First-principles data

[PBE+U] TlInV2O8 (P-1, triclinic): max. atomic spin moment m_s = 0.000 μ_B
[PBEsol+U] spinel CdCr2O4 (Fd-3m), spins alternating (001) planes: max. atomic spin moment m_s = 2.922 μ_B
[PET-MAD-S 1.6 (machine-learned potential)] HfNbCN (P4/mmm, tetragonal): atomic volume = 11.5 Å^3/atom
[DFT-PBEsol] HfZrSe4, free-standing 2D crystal, uniaxially strained in-plane by -2.4%, normal to a shortest lattice vector: energy difference ΔE with respect to the unstrained lattice = 5.166 meV atom⁻¹, uniaxial stress as force per unit width (positive for tension) = -1.662 N/m
[DFT-r2SCAN] TiTaAlC (P-6m2, hexagonal): calculated E_gap = 0.00 eV
[PBE+D3(BJ)] SbVSe4 (P-6m2, hexagonal), -2% (0001) biaxial strain: magnetic moment per atom = 0.15 Bohr magnetons per atom
[DFT (LDA)] MgPd2In (Fm-3m): atomic volume = 15.8 Å^3/atom
[DFT-PBEsol] RuNiCl6, free-standing 2D crystal, isotropic in-plane strain of -1%: IP = 6.24 eV
[PET-OMat-S (machine-learned potential)] Co3NiSi4 (P2_1, monoclinic), +3% (100) biaxial strain: atomic volume = 11.4 Å^3/atom
[PBE+D3(BJ)] In2AlAs3 (I-4m2, tetragonal): Θ_D (elastic) = 271.1 K
[DFT-PBEsol] wurtzite mercury sulfide, initial structure: wurtzite: atomic volume = 25.5 Å^3/atom; vs expt.: HgS (F-43m): volume 25.05 Å³/atom (diffraction)
[DFT-PBEsol] Hf2Nb3SiCN3 (Imm2, orthorhombic): calculated E_gap = 0.00 eV
[EAM (force field)] hcp Ag (P63/mmc): lowest zone-center optical phonon frequency (negative if imaginary) = 64.04 cm⁻¹
[DFT-PBEsol] W2S3Se (P3m1): calculated E_gap = 0.78 eV
[PET-OMat-S (machine-learned potential)] Hg3SeTe2 (C222, orthorhombic): atomic volume = 34.8 Å^3/atom
[PBE+D3(BJ)] In3GaTe2Se2 (P3m1, trigonal), -3.6% (0001) biaxial strain: a-axis lattice constant = 3.967 Å, unit cell dimension c = 17.27 Å, crystallographic density D_x = 5.836 g cm⁻³, average nearest-neighbour interatomic distance = 2.668 Å, shortest In–neighbor distance in the first coordination shell = 2.616 Å, distance from indium to the furthest atom in its first coordination sphere = 2.790 Å